OFR2 gives Cu3In2Ge in No. 191 a volume of 17.3 Å^3/atom. DFT (r2SCAN) predicts that Sc2Sb in P4/nmm has a volume of 23.2 Å^3/atom. In experiments on it, the volume is 23.09 Å³/atom (293 K, diffraction). r²SCAN+SOC predicts that AgGaSeTe in No. 24 has a volume of 27.7 Å^3/atom. PET-OMat-S (machine-learned potential) gives CoNiAg in No. 107 a volume of 13.2 Å^3/atom. MACE-MPA-0 (machine-learned potential) gives Ca3Ag2Si in No. 123 a volume of 24.7 Å^3/atom. rVV10 predicts that W2SnSe4STe in No. 8 has a volume of 24.4 Å^3/atom. DFT (PBEsol) predicts that zinc-blende AlAs in F-43m (-0.75% biaxial strain in the (110) plane) has a volume of 22.7 Å^3/atom. Experiment gives unstrained AlAs (F-43m) a volume of 22.67 Å³/atom (diffraction). DFT-LDA gives NiWTe in No. 156 a volume of 16.5 Å^3/atom. DFT (PBEsol) predicts that Au4Al in No. 65 has a volume of 17.7 Å^3/atom. Measurements on Au4Al (P213) find a volume of 16.59 Å³/atom (diffraction). rVV10 predicts that In3Te4 in No. 166 (+1.5% uniaxial strain parallel to [1-100]) has a volume of 32.5 Å^3/atom. DFT (r2SCAN) predicts that In2BAlSb2P2 in P1 has a volume of 23.9 Å^3/atom. DFT (PBEsol) gives Bi2Ge2O7 in No. 12 (at 12 GPa) a volume of 12.0 Å^3/atom. HSE06+D3(BJ) predicts that MgAcSnBr in No. 166 has a volume of 31.2 Å^3/atom. DFT (PBEsol) predicts that HfPtZnCu in No. 119 has a volume of 15.1 Å^3/atom. hybrid DFT (HSE06) gives Sc2ZrN3 in No. 71 a volume of 11.5 Å^3/atom. DFT-LDA predicts that Sn2Pb3Si3 in No. 38 has a volume of 28.8 Å^3/atom. rev-vdW-DF2 predicts that HfSnS4 in No. 156 has a volume of 22.9 Å^3/atom. PET-OMat-S (machine-learned potential) gives MnHfBr6 in No. 148 a volume of 30.1 Å^3/atom. DFT (PBEsol) gives zincblende magnesium telluride ((111) plane strained biaxially by -1%) a volume of 33.0 Å^3/atom. When unstrained MgTe (P63mc) is measured, the volume is 32.42 Å³/atom (diffraction). DFT (PBEsol) gives CsLaO2 in No. 194 a volume of 20.5 Å^3/atom. PET-OMat-S (machine-learned potential) gives LaRuSn in No. 129 a volume of 25.5 Å^3/atom. DFT (PBEsol) predicts that MgZnO2 in No. 187 has a volume of 11.2 Å^3/atom. rev-vdW-DF2 predicts that La3PAs2 in No. 71 has a volume of 28.9 Å^3/atom. hybrid DFT (HSE06) gives CaSn2Sb in No. 123 a volume of 27.0 Å^3/atom.